{"formula": "CoIr9Ru2", "sg": "P4/mmm, No. 123", "case": "-1.2% (001) biaxial strain", "xc": "PBEsol", "atomic volume [Å³/atom]": 13}
{"formula": "CuCd2ScTe4", "sg": "I-42m", "xc": "PBEsol", "atomic volume [Å³/atom]": 32}
{"formula": "Pb6H18F2N2Pd", "sg": "C2/m, No. 12", "xc": "rVV10", "atomic volume [Å³/atom]": 15}
{"formula": "Ni3LuSi2", "sg": "P6/mmm, No. 191", "case": "+1.5% (0001) biaxial strain", "xc": "PBEsol", "atomic volume [Å³/atom]": 14}
{"formula": "CB4Cl6O", "sg": "R3m, No. 160", "xc": "rVV10", "atomic volume [Å³/atom]": 21, "measured": "volume 22.69 Å³/atom (292 K, diffraction)"}
{"formula": "Y3SiN", "sg": "Cmcm, No. 63", "case": "+0.5% (001) biaxial strain", "xc": "PBEsol", "atomic volume [Å³/atom]": 20}
{"formula": "TaIr3Al2", "sg": "P4/mmm", "xc": "PET-OMAD-S (machine-learned potential)", "atomic volume [Å³/atom]": 14}
{"formula": "TiW3Se8", "sg": "P-6m2, No. 187", "xc": "GFN1-xTB (tight binding)", "atomic volume [Å³/atom]": 19}
{"formula": "InPt6Ge", "sg": "Fmmm, No. 69", "xc": "PBEsol", "atomic volume [Å³/atom]": 16}
{"formula": "AgRu5Ta4", "sg": "C2/m, No. 12", "xc": "PBEsol", "atomic volume [Å³/atom]": 15}
{"formula": "PdIrLaSb2", "sg": "P4/nmm, No. 129", "case": "uniaxially strained by -4.5% along [001]", "xc": "r2SCAN", "atomic volume [Å³/atom]": 22}
{"formula": "Pt8Rh", "sg": "I4/mmm, No. 139", "case": "uniaxially strained by +1.5% along [001]", "xc": "r2SCAN", "atomic volume [Å³/atom]": 15}
{"formula": "CuMoHf6", "sg": "Pmmm, No. 47", "xc": "r2SCAN+SOC", "atomic volume [Å³/atom]": 20}
{"formula": "CO2 (carbon dioxide)", "sg": "Pbcn, No. 60", "case": "pressure: 3 GPa", "xc": "r2SCAN+rVV10", "atomic volume [Å³/atom]": 12, "measured": "CO2 (Pa-3) at ambient pressure: volume 14.82 Å³/atom (150 K, diffraction)"}
{"formula": "CaSrB4C4", "sg": "P4/nbm, No. 125", "xc": "PBEsol", "atomic volume [Å³/atom]": 11}
{"formula": "wurtzite InSb", "sg": "P63mc", "case": "+1.2% uniaxial strain along [0001]", "xc": "PET-MAD-S 1.6 (machine-learned potential)", "atomic volume [Å³/atom]": 35, "measured": "unstrained InSb (F-43m): volume 33.98 Å³/atom (diffraction)"}